DFT results

## LaNiIO6 (space group P312), at 600 K
DFT-r2SCAN results
heat-carrier mean free path (median): 14 nm
median phonon group velocity (heat-carrying modes): 2.9 km/s
median τ of heat-carrying phonons: 4.5 ps

## Ba2ZrSe2S2 (space group I4/mmm, No. 139), hole transport
HSE06 + spin-orbit coupling results
thermoelectric power at 900 K and a carrier density of 1e+18 cm⁻³: 538 uV/K
thermoelectric power at 900 K and a carrier density of 1e+19 cm⁻³: 533 uV/K
thermoelectric power at 900 K and a carrier density of 1e+20 cm⁻³: 341 uV/K
thermoelectric power at 900 K and a carrier density of 1e+21 cm⁻³: 160 uV/K

## Sr5Cr2N6 (space group C2/c)
DFT-r2SCAN results
rms displacement of N along the a axis at 298 K: 0.104 Å
rms vibrational amplitude of N in the b direction at 298 K: 0.097 Å
u_rms of N along c at 298 K: 0.088 Å

## wakefieldite (YVO4), T = 600 K
DFT-r2SCAN results
phonon frequency at which cumulative κ_lat reaches 50% of the total: 82 cm^-1
phonon frequency at which cumulative κ_lat reaches 90% of the total: 277 cm^-1

## EuMgH4 (space group Cmc21, No. 36)
DFT-r2SCAN results
rms displacement of Eu along the a axis at 298 K: 0.084 Å
rms vibrational amplitude of Eu in the b direction at 298 K: 0.131 Å
u_rms of Eu along c at 298 K: 0.112 Å
rms displacement of Mg along the a axis at 298 K: 0.099 Å
rms vibrational amplitude of Mg in the b direction at 298 K: 0.098 Å
u_rms of Mg along c at 298 K: 0.098 Å

## GdSn2 (space group Cmcm, No. 63)
DFT-PBEsol results
plasma frequency per spin channel: 2.8 eV
density of states at the Fermi level per spin: 0.24 per eV per atom
electron–phonon coupling constant λ for each spin channel: 0.37
electron–phonon transport coupling constant λtr for carriers of either spin: 0.38

## chalcopyrite ZnSiSb2, T = 300 K
r2SCAN+rVV10 results
lattice thermal conductivity along the a axis: 22 W m⁻¹ K⁻¹
κph ∥ b: 22 W m⁻¹ K⁻¹
LTC along the c-axis: 21 W m⁻¹ K⁻¹

## GeB3 (space group Imma, No. 74), free carriers (electrons)
r2SCAN + spin-orbit coupling results
thermoelectric power at 300 K and a carrier density of 1e+18 cm⁻³: -543 uV/K
thermoelectric power at 300 K and a carrier density of 1e+19 cm⁻³: -346 uV/K
thermoelectric power at 300 K and a carrier density of 1e+20 cm⁻³: -160 uV/K
thermoelectric power at 300 K and a carrier density of 1e+21 cm⁻³: -31 uV/K

## Cs2Pd3S4 (space group Fmmm, No. 69), T = 600 K
r2SCAN+rVV10 results
v_median of heat carriers along the axis of smallest κ: 1.0 km/s
median lifetime of heat-carrying phonons along the direction of lowest thermal conductivity: 10 ps

## SrCaSn2Te4 (space group P2/m, No. 10), hole transport
r2SCAN + spin-orbit coupling results
thermoelectric power at 600 K and a carrier density of 1e+18 cm⁻³: 442 uV/K
thermoelectric power at 600 K and a carrier density of 1e+19 cm⁻³: 255 uV/K
thermoelectric power at 600 K and a carrier density of 1e+20 cm⁻³: 127 uV/K
thermoelectric power at 600 K and a carrier density of 1e+21 cm⁻³: 61 uV/K

## Ba2Ag2HfSe5 (space group C2/m)
r2SCAN + spin-orbit coupling results
remark: The undoped crystal's own electrons and holes change the coefficient by 10 μV/K or more up to 10¹⁸ per cm³ at 600 K and up to 10¹⁹ at 900 K, and the second set's often at heavier doping and lower temperature too. Those values, of which some even have their sign reversed, hang on the gap, and on giving electrons and holes the same relaxation time. r2SCAN usually makes a gap too narrow. HSE06 gives these bands a gap of 0.85 eV
undoped Seebeck coefficient at 300 K in the density-of-states scattering model: 254 uV/K
undoped Seebeck coefficient at 600 K in the density-of-states scattering model: 94 uV/K
undoped Seebeck coefficient at 900 K in the density-of-states scattering model: 6 uV/K

## Sr2Cu2O5 (space group Pbam, No. 55), T = 300 K
DFT-r2SCAN results
lattice thermal conductivity along the a axis: 2.8 W m⁻¹ K⁻¹
κph ∥ b: 2.8 W m⁻¹ K⁻¹
LTC along the c-axis: 3.6 W m⁻¹ K⁻¹

## Ga3AsS3 (space group Cm)
DFT-r2SCAN results
remark: without LO-TO splitting
highest-frequency Γ mode without LO–TO splitting: 394 cm^-1

## AgHf2(PO4)3 (space group R-3c, No. 167)
DFT-r2SCAN results
minimum phosphorus–oxygen bond distance d_min: 1.53 Å
minimum hafnium–oxygen bond distance d_min: 2.04 Å
minimum silver–oxygen bond distance d_min: 2.57 Å

## NiMoF6 (space group R-3, No. 148)
r2SCAN+U results
ΔHf: -2.58 eV per atom

## LiBC (space group P63/mmc, No. 194)
DFT-r2SCAN results
per-axis rms displacement of Li atoms from equilibrium at 298 K: 0.099 Å
per-axis rms displacement of B atoms from equilibrium at 298 K: 0.059 Å
per-axis rms displacement of C atoms from equilibrium at 298 K: 0.062 Å

## LaCr(PO4)2 (space group P-3, No. 147)
r2SCAN+U and HSE06 results
ε∞: 3.31
ionic dielectric constant: 15.6
refr. index: 1.82
birefringence δ: 0.014
reflectance in the transparent region below the gap: 0.085
αel: 14.9 Å³ per formula unit

## V5S6 (space group P-31c, No. 163), T = 600 K
DFT-r2SCAN results
heat-carrier mean free path (median): 24 nm
median phonon group velocity (heat-carrying modes): 3.6 km/s
median τ of heat-carrying phonons: 6.0 ps

## BaSrW2O8 (space group I-4m2, No. 119)
DFT-r2SCAN results
wavenumber of the highest-lying longitudinal polar phonon: 919 cm^-1

## LiAg3Ru2O6 (space group C2/m, No. 12), T = 600 K
DFT-r2SCAN results
phononic part of the thermal conductivity: 4.1 W m⁻¹ K⁻¹
isotopically pure lattice thermal conductivity: 4.1 W m⁻¹ K⁻¹
κL at 100 nm grain size: 3.1 W m⁻¹ K⁻¹
lattice thermal diffusivity αL: 1.3 mm²/s
isochoric volumetric heat capacity: 3.18 MJ/(m³ K)
anharmonic linewidth/frequency (heat-capacity-weighted, %): 5.6

## Ba2ZnAs2 (space group Ibam, No. 72)
r2SCAN+rVV10 and r2SCAN results
frequency of the most intense IR-active phonon: 155 cm^-1
integrated intensity of the strongest infrared absorption band: 355 km/mol
sum of infrared (IR) band intensities: 1378 km/mol
wavenumber of the highest-lying longitudinal polar phonon: 200 cm^-1

## MnScGaS4 (space group Pnma, No. 62)
DFT-r2SCAN results
constant-volume specific heat (Cv, 298 K): 0.531 kJ/(kg K)

## Ru2NbAl (space group Fm-3m, No. 225), free carriers (electrons)
HSE06 + spin-orbit coupling results
thermoelectric power at 900 K and a carrier density of 1e+18 cm⁻³: -18 uV/K
thermoelectric power at 900 K and a carrier density of 1e+19 cm⁻³: -80 uV/K
thermoelectric power at 900 K and a carrier density of 1e+20 cm⁻³: -158 uV/K

## AgCu2TaS4 (space group P-42m, No. 111), hole transport
r2SCAN + spin-orbit coupling results
thermoelectric power at 600 K and a carrier density of 1e+18 cm⁻³: 670 uV/K
thermoelectric power at 600 K and a carrier density of 1e+19 cm⁻³: 472 uV/K
thermoelectric power at 600 K and a carrier density of 1e+20 cm⁻³: 281 uV/K
thermoelectric power at 600 K and a carrier density of 1e+21 cm⁻³: 121 uV/K

## 6H-SiC (space group P63mc, No. 186), hole transport
PBEsol on HSE06 bands + spin-orbit coupling results
drift mobility at 300 K: 130 cm²/(V s)
μw (300 K): 370 cm²/(V s)
diffusivity at 300 K: 3.4 cm²/s
carrier momentum relaxation time τm at T = 300 K: 92 fs
relative contribution of the acoustic branches to electrical resistivity (nearest 5%): 30
conductivity mass (300 K): 1.3 m_0

## ErB2C2 (space group P4/mbm), electrons
DFT-HSE06 results
thermoelectric power at 600 K and a carrier density of 1e+18 cm⁻³: -9 uV/K
thermoelectric power at 600 K and a carrier density of 1e+19 cm⁻³: -9 uV/K
thermoelectric power at 600 K and a carrier density of 1e+20 cm⁻³: -9 uV/K
thermoelectric power at 600 K and a carrier density of 1e+21 cm⁻³: -8 uV/K

## SrMg2CrN4 (space group Pmn21, No. 31), T = 600 K
DFT-r2SCAN results
cubic force at classical thermal amplitudes (% of harmonic): 21
four-phonon percentage of the total scattering rate of heat-carrying phonons: 8
percentage of lattice thermal conductivity from wave-like tunnelling: 14

## Zn4B6O12S (space group I-43m, No. 217)
DFT-r2SCAN results
remark: without LO-TO splitting
highest-frequency Γ mode without LO–TO splitting: 1077 cm^-1

## Ca2GeO4 (space group Fddd)
DFT-r2SCAN results
average longitudinal optical (LO) phonon energy: 64 meV

## Gd3FeO6 (space group Cmc21, No. 36)
r2SCAN+U and HSE06 results
wavenumber of the highest-lying longitudinal polar phonon: 671 cm^-1

## CaTi2O4-type MgAl2O4
DFT-r2SCAN results
cell volume per atom: 8.5 Å³/atom
experiment: MgAl2O4 (Fd-3m): volume = 9.45 Å³/atom (diffraction)

## Ba4SrTe5 (space group R-3m, No. 166), T = 600 K
r2SCAN+rVV10 results
wavenumber below which modes carry 50% of the heat in a polycrystal with 100 nm grains: 53 cm^-1
wavenumber below which modes carry 90% of the heat in a polycrystal with 100 nm grains: 87 cm^-1